full-Heusler Co2MnGe: calculated and measured properties

Formation energy: experiment: -126.4 kJ/mol, or -0.3275 eV/atom (formation enthalpy, powder, 298 K, high-temperature direct synthesis calorimetry); -127 kJ/mol, or -0.328 eV per atom (formation enthalpy, give or take 0.031, at 298 K, by direct synthesis calorimetry) | calculated: DFT (LDA) -0.221 eV/atom; PET-OMATPES (a learned potential that was trained on r2SCAN), at its own relaxed structure and not DFT's -0.336 eV/atom; DFT (r2SCAN) -0.273 eV/atom; SevenNet-l3i5 (machine-learned potential) -0.283 eV/atom; r2SCAN+D4 -0.297 eV/atom; PET-OMat-S (machine-learned potential) -0.267 eV/atom; DFT (PBE) -0.233 eV/atom; PBE0 -0.196 eV/atom; DFT (PBEsol) -0.28 eV/atom; vdW-DF-cx -0.264 eV/atom; r2SCAN+D3 -0.308 eV/atom; vdW-DF2 -0.077 eV/atom; BEEF-vdW, with its ensemble's spread -0.245 eV/atom; rVV10 -0.186 eV/atom
Lattice constant a: experiment: 5.743 Å (Heusler); 5.76 Å (polycrystal, 295 K, X-ray diffraction); 5.75 Å (polycrystal, X-ray diffraction); 5.749 Å (Heusler) | calculated: DFT (r2SCAN) 5.685 Å; BEEF-vdW 5.754 Å; r2SCAN+rVV10 5.668 Å; PBE0 5.863 Å; HSE06+D3 5.645 Å; AM05 5.645 Å; hybrid DFT (HSE06) 5.874 Å; rev-vdW-DF2 5.696 Å; DFT (LDA) 5.595 Å; optB88-vdW 5.724 Å; DFT (PBEsol) 5.653 Å; DFT (PBE) 5.732 Å; rVV10 5.76 Å; HSEsol 5.656 Å
Net moment: experiment: 1.246 μB (saturation moment per atom, L21 Heusler, 5 K, SQUID magnetometry); 1.278 μB (saturation moment per atom, saturation magnetisation) | calculated: DFT (r2SCAN) 1.255 μB/atom; hybrid DFT (HSE06) 1.346 μB/atom; optB88-vdW+SOC 1.249 μB/atom; TM 1.25 μB/atom; DFT (PBEsol) 1.25 μB/atom; MS-PBEl 1.25 μB/atom; B3LYP 1.3 μB/atom; r2SCANh 1.28 μB/atom; DFT (PBE) 1.25 μB/atom; SCAN 1.253 μB/atom; revPBE 1.25 μB/atom; RPBE 1.25 μB/atom; vdW-DF2 1.25 μB/atom; DFT (LDA) 1.25 μB/atom
Resistivity at 300 K: experiment: 48 μΩ cm (L21 Heusler, 295 K, four-point contact) | calculated: phonons alone in PBEsol, with the spins held in order, at 300 K 11.04 μΩ cm; DFT (PBEsol) 11 μΩ cm
Band gap: experiment: 0 eV (L21 Heusler, metallic, no gap) | calculated: PBEsol+DMFT 0.00 eV; the study of a magnetic slab (r2SCAN) 0.00 eV; r2SCAN+rVV10 0.00 eV; hybrid DFT (HSE06) 0.00 eV; DFT (r2SCAN) 0.00 eV; MS2 0.00 eV; DFT (PBE) 0.00 eV; DFT (LDA) 0.00 eV; DFT (PBEsol) 0.00 eV; MS-PBEl 0.00 eV; rVV10 0.00 eV; rev-vdW-DF2+SOC 0.00 eV; r2SCAN-L 0.00 eV; LAK 0.00 eV